DFT results

Calculations on CaIn2I4 in C2/m with PET-MAD-S 1.6 (machine-learned potential) (remark: without LO-TO splitting) yield a highest zone-center phonon of 181 cm-1.
With HISS, we obtain for TaRuFeAl in F-43m (remark: without LO-TO splitting) a highest zone-center phonon of 335 cm-1.
With r2SCAN, we obtain for Ba4CoCuSi6 in Fmm2 (remark: without LO-TO splitting) a highest zone-center phonon of 371 cm-1.
With PET-OMat-S (machine-learned potential), we obtain for HoTeH in P-6m2 (remark: not the ground state; without LO-TO splitting) a highest zone-center phonon of 901 cm-1.
Calculations on C2H7N3Se2 in P-1 with rVV10 (remark: without LO-TO splitting) yield a highest zone-center phonon of 3144 cm-1.
With r2SCAN, we obtain for CrIrPd6 in P4/mmm (remark: doubtful; without LO-TO splitting) a highest zone-center phonon of 216 cm-1.
Calculations on NbWMoCo5 in Amm2 with PBEsol (remark: without LO-TO splitting) yield a highest zone-center phonon of 281 cm-1.
Calculations on NbMo6Cr in Cmmm with SevenNet-0 (machine-learned potential) (remark: without LO-TO splitting) yield a highest zone-center phonon of 210 cm-1.
Calculations on FeCoAl in I4mm with PBEsol (remark: without LO-TO splitting) yield a highest zone-center phonon of 348 cm-1.
Experiment gives CuGaS2 (chalcopyrite, I-42d) a highest zone-centre phonon of 372 cm⁻¹ (Raman spectroscopy). Calculations on CuAu-type copper thiogallate with PBEsol (remark: without LO-TO splitting) yield a highest zone-center phonon of 350 cm-1.
Calculations on C8H10ClN3O in P-1 (pressurized to 1 GPa) with PET-OMAD-S+D3(BJ) (machine-learned potential) (remark: doubtful: it relaxed to a cell whose proportions differ from the given one's by over 8%; without LO-TO splitting) yield a highest zone-center phonon of 3364 cm-1.
With PET-OMAD-S+D3(BJ) (machine-learned potential), we obtain for XeF4 in I4/m (remark: without LO-TO splitting) a highest zone-center phonon of 520 cm-1.